First-principles data

cubic Cs2TlAlCl6 (No. 225) (+1.5% isotropic strain within the (111) plane) was studied in DD-PBE0, where its calculated electronic band gap equals 6.07 eV.

Within SevenNet-l3i5 (machine-learned potential), cubic YTiCl6 (No. 225) is found to have a bulk modulus B of 39 GPa.

Within PBEsol+DMFT, tetragonal Ba2Nb5O9 (No. 123) (+3% isotropic strain within the (001) plane) is found to have a maximum long-time d-shell magnetic moment in the paramagnetic phase of 0.194 μB, an instantaneous d-shell moment (maximum over sites) of 1.557 μB and a mass enhancement m*/m of 1.175.

Sr2MgI6 (C2/m) was studied in PET-MAD-S 1.6+D3(BJ) (machine-learned potential), where its E_f equals -1.94 eV/atom.

orthorhombic Ti3TaC3 (No. 63) was studied in DFT (PBEsol), where its bulk modulus B equals 239 GPa.

ScSi2 (Cmcm) was studied in r2SCAN+rVV10, where its V/N equals 16.7 Å³/atom. In experiments on ScSi2 (P6/mmm), the volume is 15.02 Å³/atom (diffraction).

CuAl2-type iron digermanide (+3% axial strain along [100] at fixed cross-section) was studied in r2SCAN meta-GGA, where its electron spin polarization in an energy window around EF equals -0.25 %, its largest local magnetic moment (spin contribution) equals 2.129 μB, its energy difference ΔE with respect to the unstrained lattice equals 8.568 meV atom⁻¹ and its uniaxial normal stress (compression negative) equals 6.568 GPa. Experiment gives unstrained FeGe2 (I4/mcm) an ordered moment of 1 μB (for Fe, 4.2 K, approximate).

Within DFT-LDA, monoclinic Pb3STeSe (No. 12) (-1.2% isotropic strain within the (100) plane) is found to have an effective mass of electrons of 0.12 m_e.

triclinic Ta3NbO6 (No. 2) (-2.4% uniaxial deformation along [100]) was studied in DFT (PBEsol) (remark: doubtful), where its effective mass of electrons equals 1.51 m_e.

Within PBEsol+DMFT, tetragonal Ti2MnPt2CoAl2 (No. 115) is found to have a maximum long-time d-shell magnetic moment in the paramagnetic phase of 0.756 μB, an instantaneous d-shell moment (maximum over sites) of 1.809 μB and a mass enhancement m*/m of 1.841.

trigonal Pd2In3 (No. 164) (-1.2% isotropic strain within the (0001) plane) was studied in r2SCAN meta-GGA, where its V/N equals 19.7 Å³/atom.

Within SevenNet-0+D3(BJ) (machine-learned potential), triclinic C7H7IO4 (No. 2) (remark: doubtful: it relaxed to a cell whose proportions differ from the given one's by over 8%; without LO-TO splitting) is found to have a highest Γ-point phonon frequency of 3425 cm-1.

AgGaGeSe4 (I-4) was studied in MACE-MPA-0 (machine-learned potential), where its VRH shear modulus G equals 15.44 GPa, its aggregate Young's modulus Y (VRH) equals 39.59 GPa, its C11 equals 42.36 GPa, its C12 equals 20.32 GPa, its C13 equals 26.21 GPa and its C33 equals 43.37 GPa.

Within WC, USb2 (P4/nmm) is found to have a density of states within about 0.4 eV of the Fermi energy of 2.162 states/eV per atom and a largest local magnetic moment (spin contribution) of 1.779 μB. Experiment gives it an ordered moment of 1.88 μB (for U).

Within TM, Ga2CrTeO8 (Cmmm) (-1.2% biaxial strain in the (001) plane) is found to have a net magnetic moment μ of 0.17 μB/atom.

tetragonal Sc4SiGeO10 (No. 119) ([110]–[001] shear strain: +3%) was studied in HSE06 hybrid DFT, where its average distance from each atom to its closest neighbor equals 1.840 Å, its minimum distance from Si to its nearest neighbors equals 1.640 Å and its maximum first-shell bond length around silicon equals 1.645 Å.

Ca2LaScCu2Se6 (Pm) was studied in DFT (PBEsol), where its E_f equals -1.47 eV/atom.

Within r2SCAN meta-GGA, La2OsFeSi4 (Amm2) is found to have an E_f of -0.66 eV/atom.

Within r2SCAN meta-GGA, monoclinic TiSb3P (No. 6) (+1% uniaxial deformation along [010]) is found to have a maximum first-shell bond length around phosphorus of 2.813 Å and a mean strain normal to the load axis of -0.241 %.

Within SevenNet-l3i5 (machine-learned potential), tetragonal Rh8Cu (No. 139) is found to have a bulk modulus B of 243 GPa.

Within MACE-MPA-0 (machine-learned potential), Nb2PbO6 (C2/c) is found to have an E_f of -2.46 eV/atom.

Within PET-OMAD-S (machine-learned potential), wolframite-type gallium tantalate (remark: without LO-TO splitting) is found to have a highest Γ-point phonon frequency of 813 cm-1.

Within DFT (PBEsol), rhombohedral Ga4SbBi3 (No. 160) ([1-100]–[0001] shear strain: +3.38%) is found to have a density of states within about 0.2 eV of the Fermi energy of 0.087 states/eV per atom, an energy difference ΔE with respect to the unstrained lattice of 2.194 meV atom⁻¹ and a shear stress of 0.676 GPa.

tetragonal CaRuC (No. 129) (under 1.5 GPa pressure) was studied in r2SCAN+SOC, where its density of states within about 0.2 eV of the Fermi energy equals 0.437 states/eV per atom.

rhombohedral Cd5SSe3Te (No. 160) was studied in r2SCAN meta-GGA, where its density of states within about 0.2 eV of the Fermi energy equals 0.115 states/eV per atom.

Within MACE-MPA-0 (machine-learned potential), gamma-lithium phosphate is found to have an E_f of -2.54 eV/atom. As measured, Li3PO4 (phase not stated) has a formation enthalpy of -2095.8 kJ/mol (298.15 K).

Within HSE06 hybrid DFT, orthorhombic Co2Ag3Cu3 (No. 38) is found to have a density of states within about 0.2 eV of the Fermi energy of 0.202 states/eV per atom, an electron spin polarization in an energy window around EF of 4.35 % and a largest local magnetic moment (spin contribution) of 2.242 μB.

Within MACE-MPA-0 (machine-learned potential), monoclinic Cu2CdGeTe4 (No. 5) is found to have a V/N of 29.9 Å³/atom.

tetragonal CoCu3Al2 (No. 99) was studied in optB88-vdW, where its density of states within about 0.2 eV of the Fermi energy equals 0.405 states/eV per atom.

Within PET-OMat-S (machine-learned potential), Ni (nickel) is found to have a polycrystalline longitudinal sound velocity of 6.045 km s⁻¹, a polycrystalline transverse sound velocity of 3.207 km s⁻¹ and a Debye temperature derived from elastic moduli of 483.2 K. Measurements on it find a longitudinal speed of sound of 5850 m/s, or 5.85 km/s, a transverse speed of sound of 3000 m/s (298 K) and a Debye temperature of 450 K (low-temperature value).

Within DFT-LDA, Hf7TiC2N2 (Pmm2) (remark: doubtful: it includes the strain energy of another functional's geometry) is found to have an E_f of -1.09 eV/atom.

monoclinic AgInSe2 (silver indium selenide) (No. 6) (Pm chemical order, 67% hetero-pairs) was studied in MACE-MPA-0 (machine-learned potential), where its V/N equals 29.1 Å³/atom. Measurements on AgInSe2 (I-42d) find a volume of 27.27 Å³/atom (diffraction).